Al2In2P2AsSb [P1] / hybrid DFT (HSE06) / formation energy -0.43 eV per atom
HP-Bi2O3 [P31c], -1.6% biaxial strain in the (10-10) plane / DFT (LDA) / volume 14.9 Å³ per atom; vs experimental value: unstrained Bi2O3 (P-421c): volume 16.91 Å³/atom (diffraction)
rhombohedral Hg₄ZnSe₂Te₃ [No. 160], -3% biaxial strain in the (11-20) plane / PET-OMat-S+D3(BJ) (machine-learned potential) / volume 30.6 Å³ per atom
orthorhombic Al₄GeHfO₁₀ [No. 38] / DFT (PBEsol) / volume 10.5 Å³ per atom
orthorhombic SiC [No. 44], +1.6% biaxial strain in the (100) plane, other dimensions held / LC-ωPBE / calculated band gap 6.33 eV; vs experimental value: unstrained SiC (phase not stated): band gap 2.3 eV (298 K, one of two polymorphs)
rhombohedral Be₃Cd₂Zn₂S₇ [No. 160] / DFT (PBEsol) (remark: without LO-TO splitting) / highest zone-center phonon 631 cm⁻¹
orthorhombic Pb₄SnTe₅ [No. 71] / DFT (PBEsol) / calculated smallest direct gap 0.404 eV; vs experimental value: Pb0.8Sn0.2Te (alloy, Fm-3m): band gap 0.21 eV (300 K, p-type, electrolyte contact, near-surface region, capacitance-voltage extrapolation)
monoclinic Pt₂Cu [No. 15], on the lattice of Al2Cu / HSE12 / density of states within about 0.2 eV of the Fermi level 0.675 states/eV per atom
tetragonal TiO₂ [No. 139] / DFT (PBEsol) / lowest optical phonon at the zone centre (negative if imaginary) 22.59 cm⁻¹
tetragonal CdHgO₂ [No. 123] / optB88-vdW / density of states within about 0.4 eV of the Fermi level 0.205 states/eV per atom / highest zone-centre vibration of the computed cell 348.5 cm⁻¹
monoclinic Ir₂SbAsTe₂ [No. 6] / mBEEF / volume 21.2 Å³ per atom
tetragonal Lu₈Si₅C [No. 82] / r²SCAN+D3(BJ) / density of states within about 0.4 eV of the Fermi level 0.307 states/eV per atom